First-principles data

Within DFT (PBEsol), In$_6$PSb$_5$ [C222] (pressure: 0.5 GPa) is found to have a lowest optical phonon at the zone centre (negative if imaginary) of 35.57 cm⁻¹.

NaHSe [R3m] was studied in r2SCAN meta-GGA, where its volume equals 19.2 Å³/atom.

CoIn$_2$ [P4/mmm] was studied in DFT (PBEsol), where its formation energy equals -0.01 eV/atom.

Within r2SCAN meta-GGA, Mg$_2$CdZn$_3$Se$_6$ [P3m1] is found to have a volume of 24.9 Å³/atom.

Ag$_2$SeI$_4$ [I4/m] was studied in DFT (PBEsol), where its formation energy equals -0.27 eV/atom.

Within HSE06 hybrid DFT, Lu$_2$S$_2$Te [Immm] is found to have a calculated smallest direct gap of 2.868 eV.

Within DFT (PBEsol), Ca$_4$Cd$_4$Si$_3$Ge [I4mm] is found to have a volume of 22.6 Å³/atom.

In the lab, SbF3 (Ama2) at ambient pressure shows a volume of 16.76 Å³/atom (diffraction). Within rVV10, SbF3 [Ama2] (at 1.5 GPa) (remark: doubtful: it relaxed to a cell whose proportions differ from the given one's by over 8%) is found to have a volume of 14.8 Å³/atom.

Within DFT (PBEsol), Sn4SSeTe2 [#160] (+3.6% biaxial strain parallel to (11-20)) is found to have a mean in-plane stress, positive in tension of 2.265 GPa.

Within DFT (PBEsol), NbNiSn [P6$_3$/mmc] is found to have a resistivity times mean free path, ρλ (in the basal plane) of 21.40 10⁻¹⁶ Ω m², a resistivity times mean free path, ρλ (along c) of 12.92 10⁻¹⁶ Ω m², a Poisson's ratio (Hill average) of 0.335, a longitudinal speed of sound in a polycrystal of 5.286 km/s, a transverse speed of sound in a polycrystal of 2.634 km/s and an elastic Debye temperature of 349.1 K.

Al$_2$B$_3$N$_5$ [Imm2] ((001) plane strained biaxially by -1%) was studied in r2SCAN meta-GGA, where its energy relative to the unstrained cell equals 2.832 meV/atom and its mean in-plane stress, positive in tension equals -5.699 GPa.

Cd$_3$Mg$_2$SeTe$_4$ [I$\bar{4}$m2] (pressure: 1 GPa) was studied in DFT (PBEsol) (remark: doubtful), where its static dielectric constant equals 9.9.

As measured, unstrained CuSbS2 (orthorhombic chalcostibite, Pnma) has a smallest direct gap of 1.41 eV (powder, UV-VIS-NIR diffuse reflectance). chalcostibite CuSbS$_2$ [Pnma] ((001) plane strained biaxially by -1%) was studied in r2SCAN0, where its calculated smallest direct gap equals 2.495 eV.

Within r2SCAN meta-GGA, CuGaSSe [I212121] is found to have a highest zone-centre vibration of the computed cell of 333.2 cm⁻¹.

Sc$_5$Al$_2$N$_7$ [R$\bar{3}$m] was studied in DFT (PBEsol), where its bulk modulus equals 223 GPa.

Within HSE06 hybrid DFT, MnNi2AuN [P4/mmm] is found to have a density of states within about 0.4 eV of the Fermi level of 0.144 states/eV per atom, a spin polarisation near the Fermi level of -14.44 %, a highest zone-centre vibration of the computed cell of 637.6 cm⁻¹ and a largest spin moment on one atom of 3.715 μB.

Within BLYP, YInGaAlSb$_4$ [Pm] is found to have a calculated band gap of 0.17 eV.

Within rev-vdW-DF2, HfWSn [I4/mmm] is found to have a density of states within about 0.2 eV of the Fermi level of 0.587 states/eV per atom.

Within rVV10, MgVI$_3$Br [C2/m] is found to have a Poisson's ratio (Hill average) of 0.277.

Within r2SCAN meta-GGA, Zr$_2$FeZn [P4/mmm] is found to have a lowest optical phonon at the zone centre (negative if imaginary) of 104.9 cm⁻¹.

SrAg$_2$P [I$\bar{4}$m2] was studied in PET-OMat-S (machine-learned potential), where its bulk modulus equals 53 GPa.

TaWS$_2$Te$_2$ [P3m1] was studied in rVV10, where its elastic constant C33 equals 53.46 GPa, its elastic constant C44 equals 5.73 GPa and its Poisson's ratio (Hill average) equals 0.295.

Within DFT-LDA, KAlS$_2$ [R$\bar{3}$m] is found to have a lowest optical phonon at the zone centre (negative if imaginary) of 124.2 cm⁻¹.

Within SevenNet-l3i5+D3(BJ) (machine-learned potential), AgHgPTe$_4$ [Pc] is found to have a lowest optical phonon at the zone centre (negative if imaginary) of 17.14 cm⁻¹.

InBN$_2$ [P$\bar{4}$m2] ((110) plane strained biaxially by +0.75%) was studied in PET-MAD-S 1.6 (machine-learned potential), where its energy relative to the unstrained cell equals 1.226 meV/atom and its mean in-plane stress, positive in tension equals 2.641 GPa.

Within PET-OMat-S (machine-learned potential), FeNi$_4$ [Immm] is found to have a formation energy of -0.04 eV/atom.

Pt$_2$AuCu [P4/mmm] (fixed Ni$_2$AuCu cell) was studied in DFT (PBEsol), where its density of states within about 0.2 eV of the Fermi level equals 0.708 states/eV per atom and its mean Fermi velocity equals 5.204 10⁵ m/s.

Within SevenNet-0 (machine-learned potential), Cd$_2$Pt$_3$Si [R$\bar{3}$m] is found to have a bulk modulus of 156 GPa.

LuLiSSe [R$\bar{3}$m] was studied in PET-OMAD-S (machine-learned potential), where its formation energy equals -1.54 eV/atom.

Within SevenNet-l3i5 (machine-learned potential), Li$_2$Cd$_2$PSb [R3m] is found to have a volume of 22.1 Å³/atom.

W$_2$IrCu [Fmmm] was studied in DFT (PBEsol), where its calculated band gap equals 0.00 eV.

Within MS0, NiPdSi$_4$ [P4/mmm] (remark: doubtful) is found to have a density of states within about 0.4 eV of the Fermi level of 0.291 states/eV per atom.